Sb₆O₁₃ (Cm, No. 8) by r²SCAN+rVV10 -> bulk modulus 112 GPa
W₅Si₃ (pentatungsten trisilicide) (I4/mcm, No. 140) by DFT (r2SCAN) -> bulk modulus 288 GPa
NiAs-type baria (P6₃/mmc, No. 194) by DFT (r2SCAN) -> bulk modulus 75 GPa [experiment: BaO (NaCl type, Fm-3m): bulk modulus 69 GPa (mean cation polyhedral modulus, equals crystal's by symmetry)]
SbI (C2/m) by r²SCAN+rVV10 -> bulk modulus 16 GPa
Sc2OS2 (C2/m) by DFT (r2SCAN) -> bulk modulus 79 GPa
MnRhAs (P6̄2m, No. 189) by DFT (r2SCAN) -> bulk modulus 147 GPa [experiment: bulk modulus 117.2 GPa (high-pressure X-ray diffraction)]
InAl2N3 (Cmc21) by DFT (r2SCAN) -> bulk modulus 184 GPa
Zr₆NiBi₂ (P6̄2m, No. 189) by DFT (r2SCAN) -> bulk modulus 112 GPa